Calculated properties

Sr₂YSbO₆ [C2/m], on the lattice of Sr2ScSbO6 by HSE06 -> calculated energy band gap 6.52 eV
Mg₂PbS₃ [P3̄m1] by HISS -> calculated energy band gap 2.05 eV
HfZr2TiO8 [Cmmm] by DD-PBE0 -> calculated energy band gap 4.21 eV
η-AuSn₄ [Ccce], +0.8% biaxial strain in the (010) plane by AM05 -> calculated energy band gap 0.00 eV
Ca₃Mg₃N₄ [C2] by r2SCAN -> calculated energy band gap 1.20 eV
MgLaAg₂Al [I4̄m2] by HSE06 -> calculated energy band gap 0.00 eV
Ga2Al5P4As3 [R3m] by r2SCAN+SOC -> calculated energy band gap 1.42 eV
cassiterite (SnO₂) by HSE06 -> calculated energy band gap 2.79 eV [measured: band gap = 3.6 eV (300 K, optical)]
Al₃AsSb₂ [I4̄m2], -3% uniaxial strain along [001] by PBEsol+D3(BJ) -> calculated energy band gap 0.86 eV
K₂S₂O₅ [P2₁/m], -2.25% biaxial strain in the (001) plane by optB88-vdW -> calculated energy band gap 3.54 eV
MgCd₃Se₂Te₂ [P3m1], at 8 GPa by r2SCAN -> calculated energy band gap 1.23 eV
W₂Mo [Fmmm] by HSE06 -> calculated energy band gap 0.00 eV
Rh10NiPt [I4/mmm] by WC -> calculated energy band gap 0.00 eV
delafossite LaCuO₂, -2.4% biaxial strain in the (0001) plane by rev-vdW-DF2 -> calculated energy band gap 2.81 eV
Ge₂STe₃ [Cm], +1.6% biaxial strain in the (001) plane by HISS (remark: doubtful: a label or description may not fit the structure that was computed) -> calculated energy band gap 1.02 eV
Pb₂Ge₃C [Cm] by GAM -> calculated energy band gap 0.00 eV